compound & space group & case & method & remark & result & experiment \\
\hline
ScGaO₃ & Cm, No. 8 & on the lattice of ScAlO3 & r²SCAN & - & static relative permittivity 15.2 & - \\
Sn2Zn2S3Se & P3m1 & - & PBEsol & - & theoretical minimum direct band gap 1.244 eV & - \\
ordered Cd₀.₅Mg₀.₅S₀.₅Se₀.₅ & P3m1, No. 156 & - & MACE-MPA-0 (machine-learned potential) & - & arithmetic mean of the Voigt and Reuss shear moduli 15.09 GPa; Young's modulus (Voigt–Reuss–Hill average) 40.76 GPa; stiffness matrix element C11 66.86 GPa; stiffness matrix element C12 40.76 GPa; stiffness matrix element C13 29.56 GPa; stiffness matrix element C33 76.35 GPa & - \\
monoclinic ZrO₂ & P2₁/c, No. 14 & - & vdW-DF-C09 & - & theoretical energy band gap 3.63 eV & band gap = 5.5 eV \\
GeSi3O8 & C2 & -1% biaxial strain in the (001) plane & HSE06@PBE & - & theoretical energy band gap 6.85 eV & - \\
ordered ZrSe₁.₅Te₀.₅ & - & nanosheet & PBEsol & - & conduction band minimum below the vacuum level 5.46 eV & - \\
SiO₂ & P4₁2₁2, No. 92 & at 5 GPa & PBE & - & enthalpy relative to the P6222 phase -12.42 meV/atom & - \\
ordered AlAs₀.₅Sb₀.₅ & P3m1, No. 156 & - & GW (G0W0@PBE) & - & theoretical minimum direct band gap 0.963 eV & - \\
ordered AlP₀.₅As₀.₅ & P3m1, No. 156 & +1.2% shear strain between [1-100] and [0001] & PBEsol & - & average nearest-neighbour interatomic distance 2.394 Å; shortest As–X distance (X in the first shell) 2.429 Å; maximum distance from As to its first-shell neighbors 2.463 Å & - \\
Ge₂NPO & Cc, No. 9 & +1.2% biaxial strain in the (001) plane & PBEsol & - & strain energy E_s 1.451 meV/atom; ⟨σ_∥⟩ (tension positive) 1.361 GPa & - \\
ordered WSe₀.₅Te₁.₅ & P6̄m2, No. 187 & P3m1 order with 0% unlike pairs & vdW-DF-cx & - & theoretical energy band gap 0.26 eV & - \\
YReRh₂Si₂ & Cmmm, No. 65 & - & WC & - & theoretical energy band gap 0.00 eV & - \\
BiFeO₃ & R3c, No. 161 & +1% biaxial strain in the (0001) plane & PET-OMat-S (machine-learned potential) & not the ground state & V/N 13.1 A^3/atom & unstrained BiFeO3 (R3c): volume = 12.46 Å³/atom (298 K, diffraction) \\
Mg₄Co₆O₁₃ & Fmm2, No. 42 & - & r²SCAN & - & largest local magnetic moment (spin contribution) 2.870 μ_B & - \\
ZrNbN₂ & P6̄m2, No. 187 & -0.5% biaxial strain in the (0001) plane & MACE-MPA-0 (machine-learned potential) & - & strain energy E_s 0.993 meV/atom; ⟨σ_∥⟩ (tension positive) -2.801 GPa & - \\
Cu₂ZrN₂ & P3̄m1, No. 164 & - & PBEsol & doubtful & DOS near E_F (about ±0.2 eV) 0.025 states/eV per atom & - \\
NbW & Pm3̄m, No. 221 & - & RPBE & - & DOS near E_F (about ±0.2 eV) 0.613 states/eV per atom & - \\
CsLuC₂O₆ & C2/c, No. 15 & at 5 GPa & SevenNet-0 (machine-learned potential) & - & V/N 13.1 A^3/atom & - \\
VSiC2 & P3m1 & - & PBE & - & E_form 0.06 eV/atom & - \\
B20 CoSi & P2₁3, No. 198 & +1.5% biaxial strain in the (111) plane & GFN1-xTB (tight binding) & - & V/N 11.7 A^3/atom & - \\
ordered In₀.₅Ga₀.₅Se & P3̄m1, No. 164 & - & PBE+D3(BJ) & - & lattice constant a 3.893 Å; unit-cell parameter c 32.83 Å; mass density 5.279 g/cm^3; average nearest-neighbour interatomic distance 2.572 Å & - \\
ordered MnPS₁.₅Se₁.₅ & Cm, No. 8 & -0.5% biaxial strain in the (001) plane & PBE0 & doubtful: the step to a band edge, which was taken from another method's bands, may not hold here & theoretical energy band gap 3.01 eV & - \\
YSc2In2N5 & Immm & +1.6% biaxial strain in the (001) plane & PBE & - & lowest optical-branch frequency at the BZ center (negative for an imaginary mode) 88.80 cm⁻¹ & - \\
ordered Zr₀.₂₅Ti₀.₇₅O₂ & P2, No. 3 & +1.6% uniaxial strain along [001] & r²SCAN & - & theoretical minimum direct band gap 3.088 eV & - \\